Calculated properties

## YbScRh2Te2 in P-4m2
GGA-PBEsol results
ΔE_f: -1.03 eV per atom

## CoPd₄Ga₅ in P4/mmm, with the lattice vectors of CoPd₄Al₅
MS-B86bl results
mean density of states in a window of roughly ±0.2 eV centred on E_F: 0.377 states/eV per atom
degree of spin polarisation around E_F: -3.16 %
maximum site-projected spin moment: 0.917 μ_B

## Rb₂K₂AgAuAs₂ in Pm
PET-MAD-S 1.6 (machine-learned potential) results
lowest optical-branch frequency at the BZ center (negative for an imaginary mode): 31.53 cm-1

## W₂SnS₆ in P3m1, (0001) plane strained biaxially by -3%, remaining dimensions unchanged
rev-vdW-DF2 results
mean density of states in a window of roughly ±0.2 eV centred on E_F: 0.175 states/eV per atom
E(ε) − E(0): 27.14 meV/atom
⟨σ_∥⟩ (tension positive): -7.590 GPa

## Co (cobalt) in Pm3̄n
GGA-PBEsol results
c44: 46.82 GPa
maximum site-projected spin moment: 1.746 μ_B
ν_VRH: 0.351
polycrystalline P-wave velocity: 6.050 km s⁻¹
isotropic aggregate V_S: 2.895 km s⁻¹
θ_D from elastic constants: 440.9 K
experiment: Co (P63/mmc): ordered moment = 1.72 μB (for Co, 0 K, neutron diffraction), longitudinal speed of sound = 5.88 km/s (293 K), transverse speed of sound = 3000 m/s; Co (phase not stated): Debye temperature = 385 K (high-temperature value, from lattice heat capacity, experimental phonon density of states); Co (α (hexagonal), P63/mmc): Poisson's ratio = 0.32

## SrRuO3 in P63mc
LDA results
mean density of states in a window of roughly ±0.2 eV centred on E_F: 0.667 states/eV per atom

## VSn₂S₅Se in P3m1
LDA results
net spin moment: 0.11 μ_B/atom

## ordered Zr₀.₅Ti₀.₅S₂ in P2/m, (100)-plane biaxial strain: +1.5%
M08-SO results
calculated minimum direct band gap: 3.904 eV

## Ni₅O₈ in F4̄3m
PET-OMat-S (machine-learned potential) results
lowest optical-branch frequency at the BZ center (negative for an imaginary mode): -197.5 cm-1

## Cs2SnIClBr2 in Pm
PET-OMat-S (machine-learned potential) results
ΔE_f: -1.42 eV per atom

## NbZrSTe3 in P3m1, on the lattice of NbPtSTe3
HSE results
mean density of states in a window of roughly ±0.2 eV centred on E_F: 0.577 states/eV per atom

## Li₂CaPbCl₆ in R3, -3% [0001] uniaxial strain
r²SCAN results
calculated minimum direct band gap: 4.409 eV

## cubic titanium carbide, -0.5% [110] uniaxial strain
TM results
volume: 10.1 Å^3/atom
experiment: unstrained TiC (Fm-3m): volume = 10.13 Å³/atom (diffraction)

## CuFe₅Se₈ in F4̄3m
GGA-PBEsol results
remark: doubtful
net spin moment: 0.20 μ_B/atom

## Ca₂Si₃O₈ in C2/m, (001)-plane biaxial strain: +0.5%
HSE results
longest Ca bond length in the first coordination shell: 2.477 Å
strain component in the direction normal to (001): -0.425 %

## C22H18N4O6S2 in P21/c, +1% uniaxial strain along [100]
r2SCAN+D3(BJ) results
hole eff. mass (directional harmonic avg.): 4.436 m₀
E(ε) − E(0): 0.071 meV/atom
uniaxial stress σ (positive in tension): 0.281 GPa

## Cd₃Zn₈ in C2/m, with the lattice vectors of Au₃Zn₈
WC results
mean density of states in a window of roughly ±0.4 eV centred on E_F: 0.288 states/eV per atom

## Fe3ZnCd2 in P4/mmm
GGA-PBEsol results
remark: without LO-TO splitting
highest optical phonon frequency at Γ: 259 cm-1

## BaPtBiO₆ in P312
GGA-PBEsol results
ΔE_f: -1.31 eV per atom

## Hf₄Zn₂Cd₅ in P2/m
GGA-PBEsol results
mean density of states in a window of roughly ±0.4 eV centred on E_F: 0.733 states/eV per atom

## moganite (silica), shear strain of +1.5% between the [010] and [001] directions
BKS (force field) results
remark: doubtful: this method may have relaxed the cell to another structure than the given one
E(ε) − E(0): 0.207 meV/atom
shear component of the stress tensor: 0.365 GPa

## TiMo₂Si₃C₆ in P3m1
GGA-PBEsol results
ΔE_f: 0.14 eV per atom

## Pd₂Si (palladium silicide) in P6₃/mmc
SCAN results
mean density of states in a window of roughly ±0.2 eV centred on E_F: 0.425 states/eV per atom

## NbAg₃Zn₂ in P4/mmm
PET-OMat-S (machine-learned potential) results
B_0: 104 GPa